Computed values

Task: estimate the r2SCAN+SOC result for AuInNi$_8$Sn$_2$ in P3m1 (under 4 GPa pressure).
Answer: mean atomic volume 13.1 A^3/atom

Task: estimate the EAM (force field) result for Co$_6$CuTi$_5$ in Immm (under uniaxial strain of -3% in the [001] direction) (remark: doubtful: it relaxed to a cell whose proportions differ from the given one's by over 8%).
Answer: mean atomic volume 13.7 A^3/atom

Measurements on CO2 (Pa-3) find a volume of 14.82 Å³/atom (150 K, diffraction).
Q: What does rev-vdW-DF2 give for CO$_2$ in P4$_2$/mnm (P41212 before optimization)?
A: The mean atomic volume is 14.2 A^3/atom.

Q: What does r2SCAN meta-GGA give for Ag$_5$SeTe$_2$ in C2/c (biaxially strained by -2.4% in the (001) plane)?
A: The mean atomic volume is 25.4 A^3/atom.

Task: estimate the r2SCAN+rVV10 result for AgNi$_3$Sn$_3$ in Cm.
Answer: mean atomic volume 16.9 A^3/atom

Experimentally, SZn (P63mc) has a volume of 19.81 Å³/atom (4-layer polytype, diffraction).
Q: What does HSE06 hybrid DFT give for 4H-SZn?
A: The mean atomic volume is 20.0 A^3/atom.

Task: estimate the DFT (PBEsol) result for Cl$_3$NaSn in Cm.
Answer: mean atomic volume 29.0 A^3/atom

Q: What does r2SCAN meta-GGA give for Al2Co in I41/amd?
A: The mean atomic volume is 13.6 A^3/atom.

Task: estimate the rVV10 result for Br$_{12}$OsS$_2$ in C2/m (under 1.5 GPa pressure).
Answer: mean atomic volume 28.8 A^3/atom

Task: estimate the HSE06 hybrid DFT result for As$_2$Ba$_3$Be$_3$H$_3$P in R3 (biaxially strained by +1.6% in the (10-10) plane).
Answer: mean atomic volume 18.3 A^3/atom

Q: What does DFT (PBEsol) give for FePd2Se2 in Ibam (-2.4% uniaxial strain along [010])?
A: The mean atomic volume is 15.2 A^3/atom.

Task: estimate the PET-OMat-S (machine-learned potential) result for GdHfN$_2$ in R-3m.
Answer: mean atomic volume 13.2 A^3/atom

Q: What does r2SCAN meta-GGA give for Ge3SiC4 in Pm?
A: The mean atomic volume is 12.2 A^3/atom.

Q: What does MACE-MPA-0 (machine-learned potential) give for HfNaNbO$_6$Sr in P4/nmm?
A: The mean atomic volume is 13.6 A^3/atom.

Task: estimate the MACE-MPA-0 (machine-learned potential) result for O$_7$Y$_2$Zr$_2$ in C2/m.
Answer: mean atomic volume 16.9 A^3/atom

Task: estimate the SOGGA result for CoSc2O in R-3m (-3% uniaxial strain along [0001]).
Answer: mean atomic volume 13.0 A^3/atom

Q: What does MS0 give for Ag$_2$BaGaSe$_4$ in I-42m?
A: The mean atomic volume is 26.2 A^3/atom.

Q: What does r2SCAN meta-GGA give for ordered Ga$_{0.75}$Al$_{0.25}$As$_{0.25}$Sb$_{0.75}$ in R3m?
A: The mean atomic volume is 27.5 A^3/atom.

Task: estimate the MACE-MPA-0 (machine-learned potential) result for ordered Si$_{0.5}$Ge$_{0.5}$S$_2$ in P222$_1$.
Answer: mean atomic volume 24.3 A^3/atom

Q: What does SevenNet-0 (machine-learned potential) give for ordered Cu$_2$Zn$_{0.5}$Cd$_{0.5}$AlTe$_4$ in Amm2 (biaxially strained by -0.5% in the (001) plane)?
A: The mean atomic volume is 28.6 A^3/atom.

Task: estimate the r2SCAN meta-GGA result for Cr$_2$N$_4$NbW$_4$Zr in I4mm (under uniaxial strain of +2.4% in the [001] direction).
Answer: mean atomic volume 11.9 A^3/atom

Q: What does HSE06+D3 give for ordered In$_{0.75}$Ga$_{0.25}$Se$_{0.75}$S$_{0.25}$ in Cm (biaxially strained by +1% in the (100) plane)?
A: The mean atomic volume is 28.4 A^3/atom.

Task: estimate the PET-OMat-S (machine-learned potential) result for CoFeIn in P3m1.
Answer: mean atomic volume 14.1 A^3/atom

Q: What does r2SCAN meta-GGA give for CoSi$_2$V$_2$ in P4/mbm?
A: The mean atomic volume is 12.5 A^3/atom.

Task: estimate the DFT (PBEsol) result for cubic Laves phase Al$_2$U.
Answer: mean atomic volume 18.4 A^3/atom

Q: What does PET-MAD-S 1.6 (machine-learned potential) give for C$_4$HfTaV$_2$ in C2/m (under uniaxial strain of +4.5% in the [100] direction)?
A: The mean atomic volume is 10.5 A^3/atom.

Task: estimate the GFN1-xTB (tight binding) result for ordered In$_{0.625}$Ga$_{0.25}$Al$_{0.125}$N in P3m1.
Answer: mean atomic volume 15.5 A^3/atom

Q: What does TM give for ZrPtO4 in I41md?
A: The mean atomic volume is 12.0 A^3/atom.

Q: What does DFT-LDA give for ordered Cu$_5$Al$_{0.5}$In$_{0.5}$ in P-62m?
A: The mean atomic volume is 11.9 A^3/atom.

Task: estimate the r2SCAN meta-GGA result for CMoV$_2$ in Cmcm.
Answer: mean atomic volume 11.3 A^3/atom

Task: estimate the r2SCAN meta-GGA result for Pb2HfO4 in I4/mmm (at 12 GPa).
Answer: mean atomic volume 14.4 A^3/atom

Task: estimate the DFT (PBEsol) result for Br$_2$Cl$_4$CsIrRb in I-4m2 (biaxially strained by +2.4% in the (001) plane).
Answer: mean atomic volume 29.5 A^3/atom